{"compound": "NiRuTiSi3", "space_group": "Pm", "method": "PBEsol", "volume per atom [Å^3/atom]": 13}
{"compound": "Zn3CuPt4", "space_group": "I4/mmm", "system": "-3% biaxial strain in the (110) plane", "method": "PET-OMat-S (machine-learned potential)", "volume per atom [Å^3/atom]": 14}
{"compound": "Y2Co3RhB4C2", "space_group": "C222", "method": "MACE-MPA-0 (machine-learned potential)", "volume per atom [Å^3/atom]": 11}
{"compound": "SnMo3Se2Te6", "space_group": "P3m1", "method": "r2SCAN+rVV10", "volume per atom [Å^3/atom]": 26}
{"compound": "Sc2Bi2Sb2Te9", "space_group": "Cm", "method": "PET-MAD-S 1.6+D3(BJ) (machine-learned potential)", "volume per atom [Å^3/atom]": 33}
{"compound": "MgFeCu2N", "space_group": "P4/mmm", "method": "PBEsol", "volume per atom [Å^3/atom]": 12}
{"compound": "AuSc2Mg2", "space_group": "I4/mmm", "method": "PET-OMat-S (machine-learned potential)", "volume per atom [Å^3/atom]": 22}
{"compound": "Ba2CuO2F", "space_group": "R-3m", "method": "PBEsol", "volume per atom [Å^3/atom]": 21}
{"compound": "Zn6STe5", "space_group": "P3m1", "system": "-1.5% biaxial strain in the (10-10) plane", "method": "HSE06", "volume per atom [Å^3/atom]": 27}
{"compound": "C4H5IN2O", "space_group": "P-1", "system": "-1.5% biaxial strain in the (010) plane", "method": "r2SCAN+D3(BJ)-ATM", "volume per atom [Å^3/atom]": 12, "measured": "unstrained C4H5IN2O (P-1): volume 12.42 Å³/atom (296 K, diffraction)"}
{"compound": "Co4PdNi", "space_group": "Amm2", "method": "EAM (force field)", "volume per atom [Å^3/atom]": 12}
{"compound": "NiCo4InSe8", "space_group": "F-43m", "method": "r²SCAN", "volume per atom [Å^3/atom]": 19}
{"compound": "AuAl3O6", "space_group": "P-1", "system": "at 4 GPa", "method": "SevenNet-0 (machine-learned potential)", "volume per atom [Å^3/atom]": 10}
{"compound": "Ru3YbB2", "space_group": "P6/mmm", "method": "r²SCAN", "volume per atom [Å^3/atom]": 13, "measured": "volume 12.89 Å³/atom (diffraction)"}
{"compound": "arsenic pentachloride", "space_group": "C2/m", "system": "at 1.5 GPa", "method": "PET-OMAD-S+D3(BJ) (machine-learned potential)", "volume per atom [Å^3/atom]": 23}
{"compound": "α-tetrafluoromethane", "system": "at 2 GPa", "method": "r2SCAN+D3(BJ)", "volume per atom [Å^3/atom]": 11, "measured": "CF4 (C2/c) at ambient pressure: volume 13.28 Å³/atom (diffraction)"}